DFT results

Cu4ICl3 (space group P-43m)
functional: GFN1-xTB (tight binding)
theoretical smallest direct gap: 1.824 eV

Ca2TiSnO6 (space group I4/m), in the unit cell of Sr2TiSnO6
functional: PBE
theoretical smallest direct gap: 2.522 eV

KAs4O6I (space group P6/mmm), +1.5% equibiaxial strain in (0001), other strain components zero
functional: HSE06@PBE
theoretical smallest direct gap: 3.560 eV

zirconium molybdate, free-standing 2D crystal, both in-plane lattice constants changed by +2%
functional: LAK
theoretical smallest direct gap: 3.842 eV

HfSn3O8 (space group Pm), +1.6% uniaxial strain along [100], other dimensions held
functional: PBE
theoretical smallest direct gap: 2.300 eV

Sr3SSe2 (space group P-6m2)
functional: HSE06@PBE
theoretical smallest direct gap: 3.523 eV

Zn2SnSiO6 (space group R3), +1.2% biaxial strain in the (0001) plane
functional: HSE06@PBE
theoretical smallest direct gap: 4.145 eV

h-boron nitride, uniaxially strained by +0.5% along [1-100]
functional: PBE0
theoretical smallest direct gap: 5.540 eV
experimental value: BN (hexagonal layered, P63/mmc): smallest direct gap 6.36 eV (film, 300 K, photocurrent excitation spectroscopy)

ilmenite-type zinc metastannate (space group R-3)
functional: r2SCAN+SOC
theoretical smallest direct gap: 2.206 eV
experimental value: optical gap 3.7 eV (at an unstated temperature, by optical absorption)

In2GaAlAs3P (space group Cm), +2.4% equibiaxial strain in (001), other strain components zero
functional: PBE0@PBE
theoretical smallest direct gap: 1.547 eV

cubic potassium niobate
functional: LDA
theoretical smallest direct gap: 2.135 eV

octalithium plumbate (space group R-3)
functional: WC
theoretical smallest direct gap: 2.648 eV

gallium nitride, under biaxial strain of -0.75% in the (0001) plane
functional: GLLB-SC
theoretical smallest direct gap: 3.280 eV
experimental value: unstrained GaN (P63mc): band gap 3.5 eV (bulk)

wurtzite-derived zinc silicon nitride, under biaxial strain of +1% in the (001) plane
functional: PBE0@PBE
theoretical smallest direct gap: 5.806 eV

Sn2HfZrO6 (space group P4/mmm)
functional: r2SCAN
theoretical smallest direct gap: 2.121 eV

InScN2 (space group P3m1)
functional: r2SCAN
theoretical smallest direct gap: 1.791 eV